Computed values

Within DFT-HSE06, tetragonal lead hafnate (PbHfO₃) (space group I4/mcm, no. 140) is found to have a calculated direct band gap of 3.383 eV. In experiments on PbHfO3 (perovskite, Pbam), the band gap is 3.4 eV (optical measurement).
Within DFT-HSE06, rhombohedral O₇Pb₃Si₂ (space group R3̄c, no. 167) is found to have a calculated direct band gap of 3.512 eV.
Within rVV10, rhombohedral In₃O₇V (space group R3m, no. 160) (+1% biaxial strain parallel to (0001)) is found to have a calculated direct band gap of 2.546 eV.
Within DFT-r2SCAN, monoclinic MoO₆Sr₃ (space group C2/m, no. 12) (-2.25% strain applied along the [010] axis) is found to have a calculated direct band gap of 2.832 eV.
Within HSE06+D3(BJ), monoclinic FScSe (space group C2/m, no. 12) is found to have a calculated direct band gap of 2.623 eV and a hole effective mass (harmonic mean over directions) of 0.683 mₑ.
Within DFT (LDA), orthorhombic CuNaSe (space group Cmme, no. 67) (+2% biaxial strain parallel to (001)) is found to have a calculated direct band gap of 2.007 eV.
Within r2SCAN+D3(BJ), rhombohedral carbonyl sulfide (COS) (space group R3m, no. 160) (under 8 GPa) is found to have a calculated direct band gap of 4.275 eV.
Within DFT-PBEsol, K2NiF4-type barium orthostannate (+1% strain applied along the [110] axis) is found to have a calculated direct band gap of 3.087 eV.